Computed values

Crystal & Symmetry & System & Theory & Volume [Å3/atom] & measured \\
\hline
CoIrF6 & R-3 & at 3 GPa & GGA-PBEsol & 11.5 & - \\
YSc3Al4Sn4 & Cm & - & GGA-PBEsol & 21.3 & - \\
BeZnSn$_{2}$Sb$_{3}$P & #1 & - & r²SCAN & 27.4 & - \\
BeZnSnPbSb$_{4}$ & #82 & - & HISS & 29.9 & - \\
MgZnSe$_{2}$ & #166 & -1% isotropic strain within the (0001) plane & GGA-PBEsol & 19.1 & - \\
CrB-type YGe & Cmcm & - & SevenNet-0 (machine-learned potential) & 23.1 & - \\
Ga$_{2}$AlN$_{3}$ & #119 & - & r²SCAN & 11.1 & - \\
RuGe & #62 & - & r²SCAN+rVV10 & 14.6 & - \\
LaIrP & P63/mmc & - & WC & 20.3 & - \\
In$_{2}$Al$_{4}$P$_{3}$As$_{3}$ & #156 & - & r²SCAN & 23.4 & - \\
Hg2GeSiAs4 & I-4 & +2% uniaxial strain along [001] & SOGGA & 24.4 & - \\
CuBS$_{2}$ & #122 & +0.5% uniaxial deformation along [110] & r²SCAN & 14.1 & - \\
Si2Sb2TeSe5 & P1 & at 2 GPa & r²SCAN+D3(BJ) & 25.7 & - \\
LiZrIrSn & #216 & - & r²SCAN & 16.8 & - \\
SrYAg$_{2}$ & #123 & - & MS-B86bl & 27.1 & - \\
GaSiO$_{3}$ & #162 & - & r²SCAN & 11.4 & - \\
CsRbTl$_{2}$Hg$_{2}$S$_{4}$ & #3 & - & optB88-vdW & 34.4 & - \\
CaSn$_{2}$ & #164 & +4.5% uniaxial deformation along [11$\bar{2}$0] & r²SCAN & 30.7 & - \\
ZnTe & F-43m & - & PET-OMat-S (machine-learned potential) & 29.5 & volume 28.22 Å³/atom (diffraction) \\
GaAlNAs & P3m1 & - & LDA+SOC & 16.1 & - \\
HfZrAg2 & P4mm & - & LAK & 20.9 & - \\
AgSnBi & F-43m & - & GGA-PBEsol & 26.5 & - \\
alpha-quartz germania & - & - & mBEEF & 14.1 & volume 13.54 Å³/atom (298 K, diffraction) \\
La3Sn & I4/mmm & - & GGA-PBEsol & 30.2 & La3Sn (Pm-3m): volume 33.65 Å³/atom (diffraction) \\